First-principles data

| crystal | space group | case | theory | remark | result | experiment |
|---|---|---|---|---|---|---|
| HfPtS4 | P2/m | - | PBE+D3(BJ) | - | mean electron effective mass 0.44 electron masses | - |
| TaWMo3N5 | P3m1 | - | PET-OMAD-S (machine-learned potential) | - | shear modulus (Hill average) 135.2 GPa; Young's modulus (Hill average) 357.3 GPa; elastic constant C11 515.2 GPa; elastic constant C12 202.2 GPa; elastic constant C13 245.3 GPa; elastic constant C33 596.9 GPa | - |
| Ta2MoSi6 | C222 | - | PET-OMAD-S (machine-learned potential) | - | lowest optical phonon at the zone centre (negative if imaginary) 129.3 cm⁻¹ | - |
| orthorhombic Cu2GeSe3 | Imm2 | - | PBE+D3 | - | calculated band gap 0.00 eV | band gap 0.78 eV |
| HfO2 | P42/nmc | +1% uniaxial strain along [001] | GLLB-SC | - | calculated smallest direct gap 7.889 eV | unstrained HfO2 (phase not stated): smallest direct gap 5.9 eV |
| chalcopyrite CuInSe2 | I-42d | +4.5% uniaxial strain along [110], other dimensions held | GGA-PBE | - | mean distance to the nearest neighbour 2.526 Å; shortest distance from Cu to its first shell of neighbours 2.477 Å; longest distance from Cu to its first shell of neighbours 2.507 Å | - |
| NaSbSeTe | P3m1 | - | GGA-PBE | doubtful: it relaxed to a cell whose proportions differ from the given one's by over 8% | hole mass (harmonic mean over directions) 0.182 m_e | - |
| BN | P-6m2 | under uniaxial strain of +3% in the [11-20] direction | DFT-LDA | - | energy relative to the unstrained cell 19.39 meV/atom; uniaxial stress, positive in tension 24.85 GPa | - |
| TbCo6Ge6 | P6/mmm | - | GGA-PBE | - | lattice constant a 5.106 Å; lattice constant c 7.852 Å | - |
| ordered Zr0.5Ti0.5O2 | I-4m2 | ε = +1% along [110], all other strain components zero | rigid-ion Morse (force field) | - | lowest optical phonon at the zone centre (negative if imaginary) 202.2 cm⁻¹ | - |
| AlB2-type NbB2 | P6/mmm | +1.2% biaxial strain in the (0001) plane | optB88-vdW | - | lowest optical phonon at the zone centre (negative if imaginary) 399.1 cm⁻¹ | - |
| Ca2PbF6 | P-3m1 | -0.5% biaxial strain parallel to (11-20) | SevenNet-0 (machine-learned potential) | - | energy relative to the unstrained cell 0.251 meV/atom; mean in-plane stress, positive in tension -0.534 GPa | - |
| Eu4OI6 | P63mc | - | PBE+U | - | formation energy -2.15 eV per atom | - |
| 24R-SiC | R3m | - | GFN1-xTB (tight binding) | - | hole mass (harmonic mean over directions) 0.912 m_e | SiC (phase not stated): hole mass 1 m_e |
| GeSb2SeTe3 | - | 2D form, +2.4% in-plane uniaxial strain perpendicular to the shortest lattice vector | GGA-PBE | doubtful | electron affinity 5.36 eV | - |
| 2H-WS2 | P63/mmc | under uniaxial strain of -1.5% in the [11-20] direction | rVV10 | - | hole mass (harmonic mean over directions) 0.701 m_e; energy relative to the unstrained cell 2.949 meV/atom; uniaxial stress, positive in tension -3.381 GPa | WS2 (single layer, P63/mmc): hole mass 0.4 m_e (monolayer, film, 110 K, ARPES) |
| ZrSi3C4 | R3m | - | RPBE | - | formation energy -0.08 eV per atom | - |
| MgZnPI | - | 2D form, +3% in-plane uniaxial strain perpendicular to the shortest lattice vector | DFT-LDA | doubtful | ionization potential 3.33 eV | - |
| Ag2VO3F | C2/c | - | r²SCAN | - | net magnetic moment 0.00 μB per atom | - |
| Li3NiB3O7 | P-1 | - | PBE+U | - | largest spin moment on one atom 1.790 μB | - |
| CdIn2Se2Te2 | C2 | under uniaxial strain of -3% in the [100] direction | HSE | - | calculated band gap 1.10 eV | - |
| SnReS2Se2 | P3m1 | - | DFT-LDA | - | volume 20.1 Å³ per atom | - |
| WSSe | P-6m2 | P-6m2 site ordering, fraction of unlike pairs = 35% | PBE+D3(BJ) | - | density 8.780 g/cm³; mean distance to the nearest neighbour 2.462 Å; lattice constant a 3.214 Å; lattice constant c 24.93 Å | - |
| LiPbAlAs2 | Pmmm | - | PET-OMAD-S (machine-learned potential) | - | formation energy -0.02 eV per atom | - |